Calculated properties

formula; space group; case; theory; result; observed
Cr3AgO8 (chromium silver oxide); C2/m, #12; -; DFT-LDA; largest spin moment on one atom 2.330 μB; -
La6Pt2Au intermetallic; P-31m, #162; -; r2SCAN meta-GGA; density of states within about 0.2 eV of the Fermi level 1.500 states/eV per atom; -
WS2 (tungsten sulfide); -; ultrathin sheet; WC; electron affinity 3.71 eV; -
FeIrPtGa intermetallic; F-43m, #216; -; SevenNet-0 (machine-learned potential); volume 14.3 Å³/atom; -
TaTiW4 intermetallic; C2/m, #12; -1.6% strain applied along the [010] axis; PET-MAD-S 1.6 (machine-learned potential); volume 16.2 Å³/atom; -
CoCuIn intermetallic; I4mm, #107; -; DFT (PBEsol); volume 13.7 Å³/atom; -
NbAg2 intermetallic; P6/mmm, #191; keeping the NbCu2 lattice; OFR2; calculated band gap 0.00 eV; -
NiZn7; Fm-3m; -3.6% biaxial strain in the (111) plane; DFT (PBEsol); "density of states within about 0.2 eV of the Fermi level 0.293 states/eV per atom; energy relative to the unstrained cell 24.82 meV/atom; mean in-plane stress, positive in tension -7.945 GPa"; -
Sn9Si2C; P3m1, #156; -1.6% strain applied along the [1-100] axis; r2SCAN meta-GGA; volume 29.0 Å³/atom; -
PdS2Br6; P-1; -; B1WC; calculated band gap 2.19 eV; -
Pt3In intermetallic; I4/mmm, #139; +1.6% strain applied along the [110] axis; HSE03; volume 16.3 Å³/atom; unstrained Pt3In (Pm-3m): volume = 15.86 Å³/atom (diffraction)
B20 NiSi; -; +1.5% [001]/[110] shear strain; OFR2; density of states within about 0.2 eV of the Fermi level 0.329 states/eV per atom; -
Sr4Pd3Sn intermetallic; Pmm2, #25; keeping the Sr4Ag3Sn lattice; DFT (PBEsol); density of states within about 0.2 eV of the Fermi level 0.564 states/eV per atom; -
PtMnPb2O6 (platinum manganese lead oxide); R-3, #148; -; HSE06 hybrid DFT; net magnetic moment 0.30 μB/atom; -
TiSiO4; F-43m, #216; -; DFT (PBEsol); bulk modulus 117 GPa; -
Ba2AlSnP (barium aluminum tin phosphide); P21/m, #11; -; r2SCAN meta-GGA; volume 35.4 Å³/atom; -